Simulation summary

Formula	Symmetry	Functional	Cell volume per atom [Å³ per atom]	experimental value
rock-salt indium monoarsenide	Fm-3m, cubic	PW91	24	InAs (F-43m): volume = 27.79 Å³/atom (diffraction)
ordered Ga0.5Al0.5P	P3m1, trigonal	PBE	21	-
YNi2Si2	I4/mmm, tetragonal	MACE-MPA-0 (machine-learned potential)	15	volume = 14.97 Å³/atom (diffraction)
Pd4ZnAl	Pmn21, orthorhombic	PET-MAD-S 1.6 (machine-learned potential)	14	-
ordered In0.4Ga0.4Al0.2Sb0.6As0.4	Cm, monoclinic	PBE	30	-
Cu2CdTiS4	I-42m	PET-OMat-S (machine-learned potential)	20	-
Rb2Mg2Br3I3	P-6m2	RPBE	42	-
InGaAs2	Pmn21	PBEsol	25	-
Cs2Li2BrCl3	P-4m2	PET-OMat-S (machine-learned potential)	31	-
Na4IrO4	I4/m	PBEsol	13	-
Cd4Se3S	P-43m	Stillinger-Weber (force field)	27	-
SbBr3 (antimony(III) bromide)	C2/m, monoclinic	PBE+D3(BJ)	34	SbBr3 (P212121): volume = 34.39 Å³/atom (diffraction)